DFT results

Formula; Space group; Case; Theory; Remark; Result; experiment
UCoAl; P-62m; +0.75% biaxial strain in the (0001) plane; GGA-PBEsol; doubtful; "density of states N(E) averaged over approximately EF ± 0.2 eV 1.458 states/eV per atom; largest local spin magnetic moment μ_spin 0.992 μ_B; strain-induced change in total energy 1.114 meV per atom"; -
ordered Sr0.5Ca0.5P2; C2, monoclinic; under 3 GPa pressure; r2SCAN+rVV10; doubtful: the k-mesh, or the interpolation on it, may be too coarse; density of states N(E) averaged over approximately EF ± 0.2 eV 0.233 states/eV per atom; -
CaMn2P2; I4/mmm, tetragonal; (001) in-plane biaxial strain of +0.5%; GGA-PBEsol; -; "density of states N(E) averaged over approximately EF ± 0.2 eV 0.731 states/eV per atom; spin polarization near the Fermi level -39.31 %; largest local spin magnetic moment μ_spin 1.026 μ_B; MCA energy (positive for easy-axis anisotropy) 0.046 meV per atom; MAE density (easy axis if positive) 0.506 MJ/m³; orbital moment m_orb of the most strongly magnetic element 0.010 μ_B"; unstrained CaMn2P2 (P-3m1): ordered moment 4.2 μB (single crystal, for Mn, 6 K, single-crystal neutron diffraction)
WMo2O6; C222, orthorhombic; -; GGA-PBEsol; -; density of states N(E) averaged over approximately EF ± 0.2 eV 0.643 states/eV per atom; -
YCu2Sn2; P4/nmm, tetragonal; (001) in-plane biaxial strain of +2%; GGA-PBEsol; doubtful; "density of states N(E) averaged over approximately EF ± 0.2 eV 0.315 states/eV per atom; strain-induced change in total energy 5.692 meV per atom"; -
Pb2WTiO6; C2/m, monoclinic; -; r²SCAN; -; density of states N(E) averaged over approximately EF ± 0.2 eV 0.372 states/eV per atom; -
Mg2ScO4; I4/mmm, tetragonal; -; optPBE-vdW; -; density of states N(E) averaged over approximately EF ± 0.2 eV 0.783 states/eV per atom; -
Co5NiGe4; Pm, monoclinic; -; DFT-LDA; -; "density of states N(E) averaged over approximately EF ± 0.2 eV 0.973 states/eV per atom; spin polarization near the Fermi level -19.08 %; largest local spin magnetic moment μ_spin 0.628 μ_B"; -
Sc4Pt2AuNi; R-3m, rhombohedral; under 8 GPa pressure; GGA-PBEsol; -; density of states N(E) averaged over approximately EF ± 0.2 eV 0.648 states/eV per atom; -
La2PdZnSb2O2; P-4m2, tetragonal; fixed La2PdZnAs2O2 cell; GGA-PBEsol; -; density of states N(E) averaged over approximately EF ± 0.2 eV 0.400 states/eV per atom; -
Pt3Hg5; Cmmm, orthorhombic; fixed Pt3Ag5 cell; GGA-PBEsol; doubtful; density of states N(E) averaged over approximately EF ± 0.2 eV 0.270 states/eV per atom; -
V2W2Mo3; C2/m; -0.75% biaxial strain in the (001) plane; GGA-PBEsol; -; "density of states N(E) averaged over approximately EF ± 0.2 eV 0.502 states/eV per atom; strain-induced change in total energy 2.577 meV per atom; half-trace of the in-plane stress tensor (compression negative) -3.662 GPa"; -